Mg2AuZn3 in R-3m
functional: BLYP
volume: 17.6 Å³/atom

Th3P4-type Ti3N4 in I-43d
functional: r2SCAN
volume: 9.1 Å³/atom

ZrTiSi in I4/mmm, -1.2% biaxial strain in the (001) plane
functional: PBEsol
volume: 16.8 Å³/atom

PdMg in R-3m
functional: LDA
volume: 14.9 Å³/atom
experiment: PdMg (Pm-3m): volume = 15.19 Å³/atom (diffraction)

TiCrSi4C6 in Pmm2
functional: r2SCAN
volume: 10.9 Å³/atom

PbMg4S3Se2 in C2/m
functional: r2SCAN
volume: 20.7 Å³/atom

CaTiPt2Ga in I-4m2
functional: LDA
volume: 18.3 Å³/atom

Pd3Ga in Pm-3m
functional: PBEsol
volume: 14.4 Å³/atom

Hf2VPt in Fm-3m
functional: r2SCAN
volume: 17.8 Å³/atom

WCo2 in Fd-3m
functional: MS0
volume: 12.1 Å³/atom

Zr4InO2Se in P-6m2
functional: vdW-DF3-opt1
volume: 16.5 Å³/atom

Ca3Mg2Al in P4/mmm
functional: PET-MAD-S 1.6 (machine-learned potential)
volume: 29.6 Å³/atom